Computed values

When In₅NP₃As (Imm2) is calculated with r2SCAN+D3(BJ), the energy of formation is -0.23 eV/atom.

We ran GGA-PBEsol on RhGe (F-43m) (remark: doubtful: it includes the strain energy of another functional's geometry) and found that its energy of formation is 0.07 eV/atom. In experiments on RhGe (Pnma), the formation enthalpy is -113.8 kJ/mol (direct synthesis calorimetry).

When InZrCN (P4/mmm) is calculated with AM05, the energy of formation is -0.23 eV/atom.

When rhombohedral KNbO3 (R3m) (started as R3m) is calculated with DFT-LDA (remark: doubtful: it includes the strain energy of another functional's geometry), the energy of formation is -2.94 eV/atom. In the lab, KNbO3 (orthorhombic perovskite, Amm2) shows a formation enthalpy of -1336 kJ/mol (powder, 298 K, oxide melt solution calorimetry with thermochemical cycle).

When La₂PdAuSi₄ (Amm2) is calculated with r2SCAN+rVV10 (remark: doubtful: it includes the strain energy of another functional's geometry), the energy of formation is -0.59 eV/atom.

We ran PET-OMAD-S (machine-learned potential) on Hf₃ZrCAs₃ (Amm2) and found that its energy of formation is -0.97 eV/atom.

When Hf2TiSiO8 (I-4m2) is calculated with GGA-PBEsol, the energy of formation is -3.31 eV/atom.

We ran DFT-LDA on Y2Sc4InN7 (R3m) (remark: doubtful: it includes the strain energy of another functional's geometry) and found that its energy of formation is -1.93 eV/atom.

When GaAlAsSb (R3m) is calculated with GGA-PBE (remark: doubtful: it includes the strain energy of another functional's geometry), the energy of formation is -0.26 eV/atom.

We ran GGA-PBEsol on Hf2GeSiTe2 (P-4m2) and found that its energy of formation is -0.75 eV/atom.

We ran MACE-MPA-0 (machine-learned potential) on LiInI₄ (P3̄m1) (remark: doubtful: it includes the strain energy of another functional's geometry) and found that its energy of formation is -0.68 eV/atom.

We ran MS2 on CrTiNbN₃ (P3̄m1) (P3̄m1-ordered, unlike-pair fraction 33%) (remark: doubtful: it includes the strain energy of another functional's geometry) and found that its energy of formation is -1.15 eV/atom.

We ran r2SCAN meta-GGA on MoHfS₄ (Cmmm) and found that its energy of formation is -1.03 eV/atom.

When Gd₂GaAlO₆ (R3) is calculated with MACE-MPA-0 (machine-learned potential), the energy of formation is -3.00 eV/atom.

We ran AM05 on Tl2SnGeCl6 (Pm) and found that its energy of formation is -1.09 eV/atom.

We ran GGA-PBEsol on RbCaInP₂ (P4̄m2) and found that its energy of formation is -0.53 eV/atom.

We ran WC on NbZrSi₂O₈ (I4̄m2) (remark: doubtful: it includes the strain energy of another functional's geometry) and found that its energy of formation is -2.97 eV/atom.

We ran r2SCAN meta-GGA on TiAl (P6̄m2) and found that its energy of formation is -0.27 eV/atom. In the lab, TiAl (P4/mmm) shows a formation enthalpy of -72.81 kJ/mol.

We ran GGA-PBEsol on LiTaO₃ (P4/mbm) and found that its energy of formation is -2.69 eV/atom. As measured, LiTaO3 (rhombohedral, R3c) has a formation enthalpy of -1416 kJ/mol, or -2.935 eV/atom (powder, 298 K, oxide melt solution calorimetry with thermochemical cycle).

We ran GGA-PBE on orthorhombic CrVO₄ (Cmcm) (remark: not the ground state; doubtful: it includes the strain energy of another functional's geometry) and found that its energy of formation is -2.22 eV/atom.

We ran WC on Pb3Zr2SnO9 (Pm) and found that its energy of formation is -2.22 eV/atom.

We ran DFT-LDA on ScTe (Fm3̄m) and found that its energy of formation is -1.25 eV/atom.

We ran PET-OMat-S (machine-learned potential) on CdZnSeTe (P3m1) and found that its energy of formation is -0.56 eV/atom.

When HfNiSi₄ (R3̄m) is calculated with PET-OMat-S (machine-learned potential), the energy of formation is -0.35 eV/atom.